1T-titanium ditelluride, sheet, 1 ML | DFT (LDA) (remark: doubtful) | work function φ: 5.06 eV [measured: TiTe2 (1T-CdI2 type, P-3m1): work function = 5.5 eV ((001) face, very-low-energy electron diffraction)]
Pd2SeS3 (P21), (100) surface, 11.5 Å film | DFT-PBEsol | work function φ: 4.65 eV
CuSr<sub>2</sub>(010) (Pnma), 8.6 Å thick film | SOGGA | work function φ: 2.69 eV
AlPt<sub>5</sub>(110) (P4/mmm), 9.8 Å thick film | DFT-PBEsol | work function φ: 5.41 eV
Zn<sub>2</sub>Cu<sub>2</sub>Ca(100) (I4/mmm), 4.1 Å thick film | DFT-HSE06 | work function φ: 3.48 eV
InAu<sub>5</sub>Pd<sub>6</sub>(001) (Immm), 18.7 Å thick film | DFT-PBEsol | work function φ: 5.30 eV
NbW4S8Se2 (Cm), sheet, 1 layer | DFT (LDA) | work function φ: 5.87 eV
ZrCuSi (Pnma), (001) surface, 14.4 Å film | DFT-r2SCAN | work function φ: 3.37 eV